Crystal & Symmetry & System & Theory & Remark & Highest-frequency Γ mode without LO–TO splitting [1/cm] & measured \\
\hline
ZrSi2Ge3 & P3m1, No. 156 & - & r2SCAN & without LO-TO splitting & 386 & - \\
YScIn2N4 & P2/m, No. 10 & - & PET-OMAD-S (machine-learned potential) & without LO-TO splitting & 591 & - \\
TiCr2 & Fd-3m & +3% biaxial strain in the (001) plane & optB86b-vdW & without LO-TO splitting & 400 & - \\
zircon-type bismuth vanadium tetraoxide & - & +2.25% isotropic strain within the (001) plane & r2SCAN & without LO-TO splitting & 859 & unstrained BiVO4 (I41/amd): highest zone-centre phonon 858 cm⁻¹ (Raman) \\
Ta6NiPt3 & Amm2 & +1.5% biaxial strain in the (100) plane, other dimensions held & PET-OMat-S (machine-learned potential) & without LO-TO splitting & 169 & - \\
Ni2CuAl3 & P-3m1, No. 164 & - & EAM (force field) & without LO-TO splitting & 286 & - \\
As4S3O & P1 & +3% biaxial strain in the (001) plane & rVV10 & without LO-TO splitting & 443 & - \\
Nb3Rh & Pm-3n & +0.75% biaxial strain in the (001) plane & PET-MAD-S 1.6 (machine-learned potential) & without LO-TO splitting & 289 & - \\
ordered In0.5Al0.25Ga0.25S & I-42m, No. 121 & keeping the In2AlGaSe4 lattice & PBEsol & without LO-TO splitting & 444 & - \\
PbB2SiO6 & R-3, No. 148 & - & PBEsol & without LO-TO splitting & 1240 & - \\
Gd3ScC & Pm-3m, No. 221 & keeping the Gd3ScO lattice & MACE-MPA-0 (machine-learned potential) & without LO-TO splitting & 246 & - \\
WPd2Ag & P4/mmm & - & PBEsol & without LO-TO splitting & 213 & - \\
gallium monosulfide (GaS) & R-3m, No. 166 & - & rev-vdW-DF2 & without LO-TO splitting & 351 & GaS (3R rhombohedral R-3m): highest zone-centre phonon 362 cm⁻¹ (film, Raman) \\
WRu3Al2 & P4/mmm, No. 123 & +2% isotropic strain within the (100) plane & optB88-vdW & without LO-TO splitting & 322 & - \\
Hf2SSe2Te & P3m1 & +1.5% uniaxial strain along [11-20] & rVV10 & without LO-TO splitting & 277 & - \\
CdPbSeTe & P3m1, No. 156 & - & LDA & without LO-TO splitting & 166 & - \\
Pb2Cd2S3Te & Cm & - & HSE06 & without LO-TO splitting & 239 & - \\
WSi3C4 & Amm2 & -1.5% biaxial strain in the (001) plane & GFN1-xTB (tight binding) & without LO-TO splitting & 766 & - \\
KSmSe2 & R-3m, No. 166 & - & PBEsol & without LO-TO splitting & 160 & - \\
LiI & P-3m1 & +1% uniaxial strain along [1-100], other dimensions held & HSE06+D3 & without LO-TO splitting & 285 & LiI (Fm-3m): highest zone-centre phonon 144 cm⁻¹ (film, far-infrared transmission) \\
Cs2NaCdF6 & Fm-3m & +3.6% biaxial strain in the (001) plane, other dimensions held & PET-MAD-S 1.6 (machine-learned potential) & without LO-TO splitting & 404 & - \\
caesium nitrate (CsNO3) & Pmmn, No. 59 & -1% isotropic strain within the (100) plane & r2SCAN & without LO-TO splitting & 1411 & - \\
pyrite-type plumbic oxide & - & shear strain of +1.5% between the [110] and [001] directions & r2SCAN & without LO-TO splitting & 556 & unstrained PbO2 (P42/mnm): highest zone-centre phonon 653 cm⁻¹ (Raman) \\
stannite ZnAg2SnTe4 & - & - & PBEsol & without LO-TO splitting & 186 & - \\